{"compound": "SrHgIn2Ge", "space_group": "I4mm", "method": "BEEF-vdW", "atomic volume [Å³ per atom]": 29.0}
{"compound": "tetragonal TiHf2SiO8", "space_group": "I-4m2, No. 119", "system": "pressurized to 9 GPa", "method": "HSE06+BSE", "ground-state direct-exciton binding energy [eV]": 0.590, "E_X (lowest bright state) [eV]": 5.084, "refractive index n at 589 nm with electron-hole interaction": 2.093}
{"compound": "tetragonal RhMnHf2", "space_group": "P4/mmm, No. 123", "system": "+0.8% uniaxial deformation along [110]", "method": "SevenNet-l3i5 (machine-learned potential)", "E_strain [meV per atom]": 0.166, "axial stress under uniaxial loading (tensile positive) [GPa]": 0.401}
{"compound": "rhombohedral Au3LiNa2C6", "space_group": "R32, No. 155", "method": "PBEsol", "electron effective mass m* [m_e]": 0.29}
{"compound": "monoclinic Sb2O3", "space_group": "P21/c, No. 14", "system": "-3.6% biaxial strain parallel to (010), zero out-of-plane strain", "method": "PET-OMat-S+D3(BJ) (machine-learned potential)", "E_strain [meV per atom]": 18.90, "direction-averaged in-plane stress σ_ip (positive for tension) [GPa]": -5.741}
{"compound": "monoclinic Cd2Ag2I3Cl3", "space_group": "Cm, No. 8", "method": "PET-OMAD-S (machine-learned potential)", "bulk modulus B_0 [GPa]": 23}
{"compound": "ilmenite-type SnCaO3", "method": "TM", "theoretical minimum vertical band gap [eV]": 3.350}
{"compound": "rhombohedral Hf2BiNaO6", "space_group": "R3, No. 146", "method": "LDA", "atomic volume [Å³ per atom]": 12.8}
{"compound": "tetragonal HgZn2BeTe4", "space_group": "P-42m, No. 111", "method": "r2SCAN+SOC", "directionally averaged hole effective mass (harmonic mean) [m_e]": 0.182}
{"compound": "monoclinic TlKRb2Cl4", "space_group": "P2/m, No. 10", "method": "N12", "electron effective mass m* [m_e]": 0.69}
{"compound": "monoclinic Ti2SSe3", "space_group": "C2/m, No. 12", "system": "at the lattice parameters of Hf2SSe3", "method": "HSE06+D3(BJ)", "theoretical electronic band gap [eV]": 0.66}
{"compound": "hexagonal GaTi4Ge", "space_group": "P-6m2, No. 187", "method": "r2SCAN", "remark": "without LO-TO splitting", "highest-frequency Γ mode without LO–TO splitting [cm^-1]": 313}
{"compound": "tetragonal SrBa4O5", "space_group": "I4/m, No. 87", "method": "TPSS", "remark": "doubtful: it includes the strain energy of another functional's geometry", "ΔH_f [eV atom⁻¹]": -2.62}
{"compound": "GeSi5", "space_group": "Imm2", "method": "r2SCAN", "lattice parameter a [Å]": 3.872, "b-axis lattice constant [Å]": 11.61, "length of lattice vector c [Å]": 5.472, "mass per unit volume [g/cm^3]": 2.877, "mean nearest-neighbour distance [Å]": 2.360, "minimum first-shell distance around Ge [Å]": 2.391}
{"compound": "Y2Cu2Te", "space_group": "P-6m2", "method": "MACE-MPA-0 (machine-learned potential)", "atomic volume [Å³ per atom]": 23.6}
{"compound": "monoclinic PbSi3C3Sn", "space_group": "Pm, No. 6", "method": "PET-OMAD-S (machine-learned potential)", "remark": "doubtful: it relaxed to a cell whose proportions differ from the given one's by over 8%", "atomic volume [Å³ per atom]": 15.1}
{"compound": "Cu3Sn", "space_group": "P63/mmc", "system": "+2% biaxial strain in the (0001) plane", "lab value": "unstrained Cu3Sn (Cmcm): volume = 14.29 Å³/atom (293 K, diffraction)", "method": "r2SCAN+SOC", "atomic volume [Å³ per atom]": 14.4}
{"compound": "rhombohedral Zn4MgS4Se", "space_group": "R3m, No. 160", "method": "PBEsol", "atomic volume [Å³ per atom]": 20.5}
{"compound": "SnCd3Te4", "space_group": "I-42m", "method": "PET-OMAD-S (machine-learned potential)", "remark": "without LO-TO splitting", "highest-frequency Γ mode without LO–TO splitting [cm^-1]": 146}
{"compound": "CsMgBiBr6", "space_group": "P312", "method": "LDA", "atomic volume [Å³ per atom]": 37.0}
{"compound": "Rb2ThAu2Se4", "space_group": "C2/m", "system": "on the lattice of Rb2ThAu2Te4", "method": "r2SCAN", "minimum optical phonon frequency ω_min at the Γ point (imaginary modes negative) [cm^-1]": 17.27, "average electronic part of the relative permittivity": 5.171, "polarization-averaged long-wavelength refractive index": 2.274}
{"compound": "tetragonal Ag2Y", "space_group": "I4/mmm, No. 139", "method": "HSE06", "N(E) within ~0.2 eV of E_F [states/eV per atom]": 0.333, "⟨v_F⟩ [10⁵ m/s]": 6.697}
{"compound": "TaNb3Mn2", "space_group": "Fmm2", "method": "MACE-MPA-0 (machine-learned potential)", "G_VRH [GPa]": 46.20, "E_VRH [GPa]": 128.3, "highest Gamma-point phonon wavenumber of the calculated cell [cm^-1]": 254.1, "energy of mixing ΔE_mix (reference states: Nb2Mn and Ta2Mn, both in space group I4/mcm) [meV per atom]": 2.727, "Poisson's ratio (Hill)": 0.388, "polycrystalline longitudinal sound velocity [km/s]": 5.104}
{"compound": "Ba3SiO", "space_group": "Imma", "lab value": "Ba3SiO (orthorhombic inverse perovskite, Pnma): band gap = 0.62 eV (ceramic, 300 K, diffuse reflectance)", "method": "BEEF-vdW", "remark": "doubtful: the gap is so narrow that the bands may be crossed or inverted", "theoretical electronic band gap [eV]": 0.14}